Simulation summary

With PBEsol, we obtain for Ba2SrCu3As3 (#155) a cell volume per atom of 23.3 Å3/atom.

Calculations on CuSbAs2 (#122) ((001) in-plane biaxial strain of -1.5%) with PBEsol yield a cell volume per atom of 23.6 Å3/atom.

With PET-MAD-S 1.6 (machine-learned potential), we obtain for InSbSTe2 (#8) a cell volume per atom of 30.1 Å3/atom.

Calculations on Ti2MoN3 (Immm) (at 12 GPa) with PBEsol yield a cell volume per atom of 9.1 Å3/atom.

With PBEsol, we obtain for Zn2Sn2SiO8 (#12) a cell volume per atom of 12.4 Å3/atom.

Calculations on K2NiF4-type calcium orthogermanate (uniaxial [110] strain of +1%) with PET-OMAD-S+D3(BJ) (machine-learned potential) yield a cell volume per atom of 11.4 Å3/atom. As measured, unstrained Ca2GeO4 (Pnma) has a volume of 14.46 Å³/atom (295 K, diffraction).

Calculations on Ge2TiSiO8 (#47) with PBEsol yield a cell volume per atom of 9.4 Å3/atom.

Calculations on BaMg2LaCu (#123) with BEEF-vdW yield a cell volume per atom of 31.5 Å3/atom.

With r2SCAN, we obtain for D022 VPt3 (#139) ((001) in-plane biaxial strain of +2.4%) (remark: doubtful) a cell volume per atom of 15.1 Å3/atom. When unstrained VPt3 (I4/mmm) is measured, the volume is 14.58 Å³/atom (diffraction).

Calculations on TaFe4Zn (#216) with LDA yield a cell volume per atom of 11.7 Å3/atom.

Calculations on TaPt6Ga (P4/mmm) with PBEsol yield a cell volume per atom of 15.1 Å3/atom.

With LDA, we obtain for carbon disulfide (#136) (under 3 GPa) a cell volume per atom of 19.0 Å3/atom.